Calculations on wurtzite AlAs (P6_3mc, No. 186) with HSE06 yield a theoretical Eg^dir of 2.429 eV. When AlAs (zincblende, F-43m) is measured, the smallest direct gap is 3.14 eV (300 K, transmission).
Calculations on Zn2SeTe (P3m1) with SevenNet-0 (machine-learned potential) yield a heat of formation of -0.6 eV/atom.
With r2SCAN, we obtain for a (100)-oriented film of Hf4PtCd (film thickness ca. 12 Å, Miller indices {001} in the underlying tetragonal lattice, Ta substitution at the outermost Hf positions) an average DOS within approximately ±0.2 eV of the Fermi level of 1.065 states/eV per atom.
Calculations on the (110) surface of cubic CdS (F-43m, No. 216) (slab thickness = 4.2 Å) with PBE0@PBE yield a theoretical Eg^dir of 3.765 eV. In the lab, bulk CdS (F-43m) shows a band gap of 2.5 eV.
With PBEsol, we obtain for a (001)-oriented film of MgO (thickness ≈ 8 Å, Ni substituted for the outermost Mg) a magnetic moment per atom of 0.4 μB per atom.
Calculations on ordered AlP0.25Sb0.75 (Pmm2, No. 25) with PBEsol yield a maximum phonon frequency at Γ (simulation cell) of 393.5 cm-1.
Calculations on zincblende Sn0.5Ge0.5 with PET-OMat-S (machine-learned potential) yield a Hill-averaged shear modulus GH of 26.83 GPa, a Young's modulus (Voigt–Reuss–Hill average) of 66.67 GPa, an elastic tensor component C11 of 67.00 GPa, an elastic tensor component C12 of 31.19 GPa and an elastic tensor component C44 of 35.20 GPa.
With LDA, we obtain for the (110) surface of ordered Hf0.5Ti0.5O2 (Pmc2_1, No. 26) (slab thickness = 3.6 Å) an E_vac − E_VBM of 7.8 eV.